DFT results

YF3 [P-3c1] by DD-r2SCANH => calculated maximum gap around the Fermi energy 12.85 eV, calculated HOMO-LUMO energy gap ΔEHL 12.85 eV
FeCl3 [P1], Se dopant on a Cl site (site 3 of 6), 1 in 24 by HSEsol => calculated maximum gap around the Fermi energy 1.898 eV, calculated HOMO-LUMO energy gap ΔEHL 1.898 eV, net spin magnetic moment per cell 1 μB, largest single-site spin moment (m_max) 3.938 μB
Al3GaIn3N7 [R3m] by BEEF-vdW => calculated maximum gap around the Fermi energy 0.620 eV, calculated HOMO-LUMO energy gap ΔEHL 0.620 eV
RhSrNaF6 [P312], La dopant on a Sr site, 16.7% La by r²SCAN => calculated maximum gap around the Fermi energy 2.207 eV, calculated HOMO-LUMO energy gap ΔEHL 0.000 eV
SnCdCuAgSe4 [I-4], S dopant on a Se site, 1 in 20 by PBE0 => calculated maximum gap around the Fermi energy 1.383 eV, calculated HOMO-LUMO energy gap ΔEHL 1.383 eV
Cs4Ag2PBi [Amm2], neutral Ag antisite on the Bi site, 32-atom cell by HSE => calculated maximum gap around the Fermi energy 0.683 eV, calculated HOMO-LUMO energy gap ΔEHL 0.683 eV
SnHfGe2O8 [Imm2], neutral H at an interstitial site, 36-atom cell by HSE => calculated maximum gap around the Fermi energy 3.198 eV, calculated HOMO-LUMO energy gap ΔEHL 0.000 eV
AlMnSi [I4mm] by GGA-PBEsol => calculated maximum gap around the Fermi energy 0.464 eV, calculated HOMO-LUMO energy gap ΔEHL 0.464 eV
Cd4MgSeTe4 [Cm], Sb dopant on a Te site (site 4 of 4), 8.33% Sb by GGA-PBEsol => calculated maximum gap around the Fermi energy 0.690 eV, calculated HOMO-LUMO energy gap ΔEHL 0.000 eV
InYSe2 [R-3m], neutral Se monovacancy, 28-atom cell by HSE => calculated maximum gap around the Fermi energy 1.058 eV, calculated HOMO-LUMO energy gap ΔEHL 1.058 eV
MgCaGe [Pnma], As dopant on a Ge site, 1 in 8 by HSE => calculated maximum gap around the Fermi energy 0.299 eV, calculated HOMO-LUMO energy gap ΔEHL 0.000 eV
chalcopyrite AlCuSe2, Sn dopant on a Cu site, 1 in 10 by HSE => calculated maximum gap around the Fermi energy 1.927 eV, calculated HOMO-LUMO energy gap ΔEHL 0.000 eV [expt.: undoped AlCuSe2 (chalcopyrite, I-42d): band gap = 2.71 eV]
Ta2SrBa3O9 [P-3m1] by HSE => calculated maximum gap around the Fermi energy 4.936 eV, calculated HOMO-LUMO energy gap ΔEHL 4.936 eV
2H-GaAs, B dopant on a Ga site, 1 in 18 by HSE => calculated maximum gap around the Fermi energy 1.257 eV, calculated HOMO-LUMO energy gap ΔEHL 1.257 eV [expt.: undoped GaAs (zincblende, F-43m): band gap = 1.4 eV]
cinnabar-type CdTe by r2SCAN0 => calculated maximum gap around the Fermi energy 1.756 eV, calculated HOMO-LUMO energy gap ΔEHL 1.756 eV [expt.: CdTe (phase not stated): band gap = 1.44 eV (300 K, direct; zincblende and wurtzite not distinguished)]
hexagonal ZnTe [P6_3mc], Be dopant on a Zn site, 1 in 18 by HSE => calculated maximum gap around the Fermi energy 2.438 eV, calculated HOMO-LUMO energy gap ΔEHL 2.438 eV [expt.: ZnTe (P63mc): band gap = 2.3 eV (nanostructure, micro-photoluminescence of single nanowires at room temperature)]